We ran r²SCAN+D4 on kermesite (antimony oxysulfide) (P1̄) and found that its mass per unit volume is 4.78 g cm⁻³ and its energy relative to competing phases is -5 meV/atom. As measured, Sb2OS2 (P-1) has a density of 4.68 g/cm³ (kermesite, specific gravity). When Cu4Mn7O16 (Pm) is calculated with r²SCAN, the E_form is -1.67 eV/atom. We ran r²SCAN on CsBaAl₂Si₂ (P3̄m1) and found that its calculated Eg is 0.00 eV. We ran HSEsol on BiSbBr₂ (C2/m) and found that its net magnetization is 0.00 μB/atom. When Ti₃Co₅B₂ (P4/mbm) is calculated with PBE, the E_form is -0.56 eV/atom. We ran r²SCAN on LiCuFe₂S₄ (P1̄) and found that its mass per unit volume is 3.50 g cm⁻³ and its cohesive energy of the solid is 4.02 eV/atom. We ran the RPA on the volume (on PBEsol's orbitals) on Na₃In(PO₄)₂ (C2/m) and found that its volume in the random-phase approximation is 11.80 Å³/atom. As measured, Na3In(PO4)2 (P21/m) has a volume of 11.85 Å³/atom (diffraction). When PdIn (P2₁3) is calculated with r²SCAN, the cell volume per atom is 17.9 Å³/atom.